First-principles data

DFT (r2SCAN) gives monoclinic GeMo2N4 (Pc, No. 7) a cell volume per atom of 11 Å³/atom.
DFT (r2SCAN) predicts that Ca2MoCu (P2/m) has a cell volume per atom of 27 Å³/atom.
Experiment gives LaP (Fm-3m) a volume of 27.18 Å³/atom (diffraction). hybrid DFT (HSE06) gives B1 LaP a cell volume per atom of 28 Å³/atom.
r2SCAN+rVV10 predicts that In2SiS5 (C2) (no spin) has a cell volume per atom of 23 Å³/atom.
DFT (r2SCAN) gives cubic Be4Ba4Si19 (I-43m, No. 217) a cell volume per atom of 19 Å³/atom.
r2SCAN+rVV10 gives triclinic Sn3Pb5TiRb4Cs8S4 (P1, No. 1) a cell volume per atom of 43 Å³/atom.
DFT (r2SCAN) predicts that triclinic MoZr3N5 (P-1, No. 2) has a cell volume per atom of 12 Å³/atom.
r2SCAN+rVV10 gives monoclinic AlGaS3 (C2/m, No. 12) (non-spin-polarized) a cell volume per atom of 19 Å³/atom.
DFT (r2SCAN) predicts that cubic RhCo3 (Fm-3m, No. 225) has a cell volume per atom of 12 Å³/atom.
r2SCAN+U gives Cu12Si12O37 (P1) a cell volume per atom of 15 Å³/atom.
DFT (r2SCAN) predicts that hexagonal InGe3N3 (P63/m, No. 176) has a cell volume per atom of 18 Å³/atom.
DFT (r2SCAN) gives monoclinic Y2Sr3Si3 (C2/c, No. 15) a cell volume per atom of 32 Å³/atom.
DFT (r2SCAN) gives monoclinic AgBa2C (C2, No. 5) a cell volume per atom of 35 Å³/atom.
r2SCAN+rVV10 predicts that monoclinic Sn2AlCuO6 (Pc, No. 7) has a cell volume per atom of 12 Å³/atom.
Experimentally, Ni3P2O8 (P21/c) has a volume of 10.65 Å³/atom (diffraction). r2SCANh gives rhombohedral Ni3P2O8 (R-3m, No. 166) a cell volume per atom of 10 Å³/atom.
DFT (r2SCAN) gives tetragonal K15BiO20P4 (I-4, No. 82) a cell volume per atom of 17 Å³/atom.
r2SCAN+rVV10 predicts that orthorhombic ZnCuMnP2 (Pmmn, No. 59) has a cell volume per atom of 16 Å³/atom.
r2SCAN+rVV10 gives C16TeS2 (P1) (no spin) a cell volume per atom of 13 Å³/atom.
DFT (r2SCAN) predicts that tetragonal GaAuTi2 (I4/mmm, No. 139) (non-spin-polarized) has a cell volume per atom of 16 Å³/atom.
DFT (r2SCAN) predicts that orthorhombic Pd16Co2Ge9 (Amm2, No. 38) has a cell volume per atom of 15 Å³/atom.
Experimentally, Sc2Te3 (Fddd) has a volume of 29.41 Å³/atom (298 K, diffraction). r2SCAN+rVV10 predicts that monoclinic Sc2Te3 (C2/c, No. 15) (non-spin-polarized) has a cell volume per atom of 30 Å³/atom.
In experiments on LaI2 (I4/mmm), the volume is 35.81 Å³/atom (diffraction). DFT (r2SCAN) predicts that tetragonal LaI2 (I4/mmm, No. 139) has a cell volume per atom of 38 Å³/atom.
DFT (r2SCAN) predicts that cubic CrMgScH6 (F-43m, No. 216) has a cell volume per atom of 8 Å³/atom.
DFT (r2SCAN) predicts that monoclinic RuZnAg2O4 (P21/m, No. 11) has a cell volume per atom of 13 Å³/atom.
DFT (r2SCAN) predicts that orthorhombic Sc2Ba3P4 (Pnna, No. 52) has a cell volume per atom of 31 Å³/atom.
r2SCAN+rVV10 predicts that LaSc2NbS6 (P21/c) has a cell volume per atom of 21 Å³/atom.
DFT (r2SCAN) predicts that orthorhombic InNi3Co2 (Cmmm, No. 65) has a cell volume per atom of 12 Å³/atom.
r2SCANh predicts that tetragonal Cd4CuO5 (I4/m, No. 87) has a cell volume per atom of 12 Å³/atom.
DFT (r2SCAN) gives LaTa5N4 (P2/m) a cell volume per atom of 14 Å³/atom.
DFT (r2SCAN) predicts that orthorhombic Al2GaBN4 (Pmn21, No. 31) has a cell volume per atom of 9 Å³/atom.
r2SCAN+rVV10 gives tetragonal AlLa2Se5 (P4/mmm, No. 123) a cell volume per atom of 25 Å³/atom.
In the lab, SbAs (R-3m) shows a volume of 25.35 Å³/atom (diffraction). r2SCAN+rVV10 predicts that monoclinic SbAs (C2/m, No. 12) has a cell volume per atom of 27 Å³/atom.